{"compound": "Be3Hg2S2Se3", "space_group": "#160", "method": "DFT-PBEsol", "enthalpy of formation [eV atom⁻¹]": -0.5}
{"compound": "wurtzite zinc(II) oxide", "system": "-1.2% [0001] uniaxial strain", "method": "DFT-PBE", "computed smallest valence-to-conduction band gap at the same k-point [eV]": 0.743, "expt.": "unstrained ZnO (P63mc): band gap 3.35 eV (300 K)"}
{"compound": "Ge2MgO7Sr2", "space_group": "#113", "system": "+0.5% [001] uniaxial strain", "method": "DFT-r2SCAN", "strain energy [meV atom⁻¹]": 0.088, "uniaxial stress σ (positive in tension) [GPa]": 0.555}
{"compound": "HfS4Sn", "space_group": "#7", "method": "MACE-MPA-0 (machine-learned potential)", "lowest optical phonon frequency at Γ (imaginary shown as negative) [cm-1]": 34.22}
{"compound": "GeIrPtSi", "space_group": "#6", "system": "+1.5% isotropic strain within the (001) plane", "method": "PET-OMAD-S (machine-learned potential)", "strain energy [meV atom⁻¹]": 6.024, "average in-plane stress (tensile positive) [GPa]": 4.175}
{"compound": "Pt4ScZr", "space_group": "#216", "method": "DFT-PBEsol", "crystal density [g/cm³]": 14.90, "mean nearest-neighbor separation [Å]": 2.772, "a [Å]": 7.421, "⟨dNN⟩ (Pt site, 6-fold coordination) [Å]": 2.624}
{"compound": "TiMoN2", "space_group": "P-6m2", "method": "PET-OMat-S (machine-learned potential)", "mean atomic volume [Å^3/atom]": 10}
{"compound": "Au3IrTi4", "space_group": "#123", "method": "DFT-PBEsol", "electronic DOS in a window of about ±0.2 eV centered on the Fermi energy [states/eV per atom]": 1.415}
{"compound": "PtSi4Ti3", "space_group": "#6", "system": "-1.5% isotropic strain within the (001) plane", "method": "DFT-PBE", "mean atomic volume [Å^3/atom]": 15}
{"compound": "BiGeS4Sb", "space_group": "#160", "method": "revTPSS", "remark": "doubtful: the gap is so narrow that the bands may be inverted", "hole effective mass (harmonic mean over directions) [m_e]": 0.458}
{"compound": "Cu5Mn", "space_group": "#10", "method": "DFT-PBEsol", "electronic DOS in a window of about ±0.2 eV centered on the Fermi energy [states/eV per atom]": 0.469, "spin polarisation of the electronic states near the Fermi level [%]": -34.88, "largest local spin magnetic moment μ_spin [Bohr magnetons]": 3.335}
{"compound": "C3GeSi4", "space_group": "#156", "system": "under an applied pressure of 4.5 GPa", "method": "GFN1-xTB (tight binding)", "computed VBM–CBM gap [eV]": 0.0}
{"compound": "Mg2GeSiO6", "space_group": "R3", "method": "DFT-PBEsol", "mean atomic volume [Å^3/atom]": 9}
{"compound": "manganese dioxide (MnO2)", "space_group": "#136", "system": "cell parameters taken from ReO2", "method": "DFT-PBEsol", "mean nearest-neighbor separation [Å]": 1.866, "⟨dNN⟩ (Mn site, 6-fold coordination) [Å]": 1.968}
{"compound": "GaInO6Zn3", "space_group": "#160", "system": "+3% [0001] uniaxial strain", "method": "DFT-PBE", "mean atomic volume [Å^3/atom]": 12}
{"compound": "ordered In0.75Ga0.125Al0.125N", "space_group": "#156", "system": "[0001] axis strained by -4.5%, remaining dimensions unchanged", "method": "HSE06@PBE", "computed VBM–CBM gap [eV]": 1.6}
{"compound": "boron nitride (BN)", "space_group": "#42", "system": "-1% [010] uniaxial strain", "method": "rev-vdW-DF2", "lowest optical phonon frequency at Γ (imaginary shown as negative) [cm-1]": 742.4}
{"compound": "rock-salt titanium monocarbide", "method": "DFT-PBEsol", "mean atomic volume [Å^3/atom]": 10, "expt.": "volume 10.13 Å³/atom (diffraction)"}
{"compound": "ordered Ge0.625Si0.375", "space_group": "#156", "method": "DFT-PBEsol", "enthalpy of formation [eV atom⁻¹]": 0.0}
{"compound": "Ba3O9SnTi2", "space_group": "#123", "system": "under an applied pressure of 4 GPa", "method": "MACE-MPA-0 (machine-learned potential)", "mean atomic volume [Å^3/atom]": 13}
{"compound": "GeN8Si2Sn2Zr", "space_group": "#6", "method": "DFT-PBE", "computed VBM–CBM gap [eV]": 1.4}
{"compound": "W3Se5S", "system": "sheet, +0.5% biaxial strain in its plane", "method": "revPBE", "strain energy [meV atom⁻¹]": 0.593, "avg. in-plane σ2D (tension > 0) [N/m]": 0.706}
{"compound": "AsCaISr", "space_group": "#25", "method": "DFT (LDA)", "enthalpy of formation [eV atom⁻¹]": -1.3}
{"compound": "gallium(II) sulfide (GaS)", "system": "nanosheet, uniaxial ε = +1.6% along the shortest lattice translation", "method": "SevenNet-l3i5+D3(BJ) (machine-learned potential)", "strain energy [meV atom⁻¹]": 1.253, "uniaxial stress (tension positive) [N/m]": 0.892}